{"compound": "CaB2S4", "space_group": "Cccm, no. 66", "method": "HSE06", "V/N [A^3/atom]": 18.0}
{"compound": "Sn3Cd2HgTe6", "space_group": "P3m1, no. 156", "method": "PET-MAD-S 1.6 (machine-learned potential)", "V/N [A^3/atom]": 39.9}
{"compound": "HgInF5", "space_group": "Cmcm, no. 63", "method": "HSE06", "V/N [A^3/atom]": 14.8}
{"compound": "MgLuNO", "space_group": "P4/mmm, no. 123", "method": "PET-OMAD-S (machine-learned potential)", "V/N [A^3/atom]": 11.6}
{"compound": "AgPdIn2Bi2", "space_group": "F222", "method": "PET-MAD-S 1.6 (machine-learned potential)", "V/N [A^3/atom]": 23.8}
{"compound": "Fe2Si", "space_group": "P-3m1, no. 164", "system": "(0001) plane strained biaxially by +1%", "method": "PBEsol", "V/N [A^3/atom]": 10.5}
{"compound": "CdHg4Se5", "space_group": "I-4, no. 82", "method": "MACE-MPA-0 (machine-learned potential)", "V/N [A^3/atom]": 31.0}
{"compound": "ZnCu7", "space_group": "Fm-3m, no. 225", "method": "vdW-DF-cx", "V/N [A^3/atom]": 11.7}
{"compound": "RbCuO", "space_group": "I4/mmm", "method": "MACE-MPA-0 (machine-learned potential)", "V/N [A^3/atom]": 23.0, "experiment": "volume 22.04 Å³/atom (diffraction)"}
{"compound": "La2YF3At6", "space_group": "Cm", "method": "LDA", "V/N [A^3/atom]": 30.2}
{"compound": "PN2F5", "space_group": "P1, no. 1", "method": "HSE06+D3(BJ)", "V/N [A^3/atom]": 17.2}
{"compound": "α-Mg2C3", "method": "BEEF-vdW", "V/N [A^3/atom]": 12.8}